DFT results

HfNi7 intermetallic (P-6m2) by DFT (r2SCAN) => formation energy from the elements -0.14 eV per atom
La2Rh4PdBi3 (P-4m2) by DFT (r2SCAN) => density ρ 10.67 g/cm³, average nearest-neighbour interatomic distance 2.786 angstrom, lattice constant a 4.198 angstrom, unit cell dimension c 12.56 angstrom, average of the 4 shortest interatomic distances from the Pd site 2.893 angstrom
barium rhodium oxide (BaRh2O6) (P-31m) by hybrid DFT (HSE06) (remark: doubtful: it includes the strain energy of another functional's geometry) => formation energy from the elements -1.11 eV per atom
titanium sulfide (Ti3S5) (C2/c) by DFT (r2SCAN) => atomic volume 18.2 Å3/atom
lead hafnium sulfide (PbHfS3) (R3c), (0001) in-plane biaxial strain of -0.8% by DFT (r2SCAN) => me* 0.42 m_0
Fe3CoMn2 intermetallic (C2/m), (001) in-plane biaxial strain of +1.6% by OFR2 (remark: doubtful) => average DOS within approximately ±0.2 eV of the Fermi level 0.957 states/eV per atom, electron spin polarization in an energy window around EF 7.61 %, largest local magnetic moment (spin contribution) 2.129 Bohr magnetons
PbFI, sheet by r2SCAN-L => ionization potential 6.66 eV
A15 SnTa3 by r2SCAN+SOC => average DOS within approximately ±0.2 eV of the Fermi level 1.092 states/eV per atom
tungsten molybdenum selenide (WMo2Se6) (P-6m2) by r2SCAN+rVV10 => calculated minimum direct band gap 1.365 eV
magnesium tantalum oxide (MgTa5O12) (C2) by DFT-PBEsol => atomic volume 13.1 Å3/atom
Y3InN2 (P63/mmc) by DFT (r2SCAN) => atomic volume 18.9 Å3/atom
vanadium manganese germanide (VMn2Ge) (P4/mmm), (100) in-plane biaxial strain of +1.2% by AM05 => average DOS within approximately ±0.2 eV of the Fermi level 0.793 states/eV per atom, average Fermi velocity 2.240 10⁵ m/s, electron spin polarization in an energy window around EF -68.74 %, largest local magnetic moment (spin contribution) 0.627 Bohr magnetons
RhZn2Ga (P21/m) by PET-MAD-S 1.6 (machine-learned potential) => bulk elastic modulus 123 GPa
beryllium cadmium mercury telluride (BeCdHgTe3) (Cm) by PET-MAD-S 1.6 (machine-learned potential) => wavenumber of the lowest-lying optical phonon at the Brillouin zone centre (negative if imaginary) 30.06 cm-1
Fe3Ni5 intermetallic (P4/mmm) by MS2 => magnetic moment 1.45 μB/atom
copper bismuth oxide (CuBiO2) (P21/m), (001) in-plane biaxial strain of -0.75% by DFT-PBEsol => elastic strain energy 0.632 meV per atom, mean in-plane stress σ∥ (positive = tensile) -0.697 GPa
HfAc2N2S2 (I4/mmm) by DFT-PBEsol => bulk elastic modulus 117 GPa
PdGa5 intermetallic (I4/mcm), +6.75% shear deformation between [110] and [001] by DFT-PBEsol => average DOS within approximately ±0.4 eV of the Fermi level 0.275 states/eV per atom, elastic strain energy 8.054 meV per atom, shear stress σs 2.329 GPa
C2H8FN4O4P (Cc), -1.5% [001] uniaxial strain, lateral dimensions fixed by HSE06+D3 => calculated energy gap 6.66 eV
sodium lithium yttrium sulfide (NaLi2Y3S6) (C2/m) by r2SCAN+SOC => atomic volume 21.2 Å3/atom
nickel platinum telluride (NiPt3Te4) (Fmmm), (001) in-plane biaxial strain of +3% by DFT (r2SCAN) => average DOS within approximately ±0.2 eV of the Fermi level 0.140 states/eV per atom, elastic strain energy 14.04 meV per atom, mean in-plane stress σ∥ (positive = tensile) 2.938 GPa
Ag5Cu3 intermetallic (P2/m), (001) in-plane biaxial strain of +0.8% by hybrid DFT (HSE06) => average DOS within approximately ±0.2 eV of the Fermi level 0.251 states/eV per atom
RuRhCo2Al4 (I4/mmm) by hybrid DFT (HSE06) => stiffness matrix element C33 402.1 GPa, stiffness matrix element C44 142.2 GPa, isotropic Poisson ratio (VRH) 0.225, longitudinal sound velocity vl (polycrystalline) 7.386 km s⁻¹, shear sound speed (polycrystalline) 4.402 km s⁻¹, elastic Debye temperature θD 631.0 K
Sb2Se5 (C2/m) by rev-vdW-DF2 => average DOS within approximately ±0.2 eV of the Fermi level 0.067 states/eV per atom
Cu2GeTe3 (Imm2), uniaxial strain ∥ [001]: +0.5% by DFT (LDA) => average DOS within approximately ±0.2 eV of the Fermi level 0.183 states/eV per atom
MnBa2P2O8 (C2/m), (001) in-plane biaxial strain of -0.8% by HISS => atomic volume 16.2 Å3/atom [expt.: unstrained MnBa2P2O8 (P21/c): volume = 14.89 Å³/atom (diffraction)]
Sc2AlSb (Cmcm) by DFT-PBEsol => elastic Debye temperature θD 312.7 K
CrCs4GeBr12 (R-3m), uniaxial strain ∥ [0001]: -1.5% by DFT-PBEsol => average DOS within approximately ±0.4 eV of the Fermi level 0.762 states/eV per atom, electron spin polarization in an energy window around EF 30.29 %, largest local magnetic moment (spin contribution) 2.160 Bohr magnetons, elastic strain energy 0.468 meV per atom, stress along the uniaxial loading direction (positive for tension) -0.299 GPa
PtLaSbO6 (P-31m) by DFT (r2SCAN) => atomic volume 14.1 Å3/atom
strontium indium oxide (Sr6In2O) (Fm-3m), uniaxial strain ∥ [111]: +0.5% by HSE12s => calculated energy gap 0.00 eV
lanthanum vanadium nickel oxide (La2VNiO6) (R-3), (0001) in-plane biaxial strain of -1% by DFT-PBEsol (remark: not the ground state) => magnetic moment 0.25 μB/atom
Cu2HgSiSeTe3 (Cm), +2% biaxial strain in the (100) plane by DFT (r2SCAN) => lattice constant a 8.548 angstrom, cell parameter along the b axis 8.758 angstrom, unit cell dimension c 7.306 angstrom, density ρ 6.207 g/cm³, average nearest-neighbour interatomic distance 2.517 angstrom, shortest center-to-vertex distance in the Hg coordination polyhedron 2.830 angstrom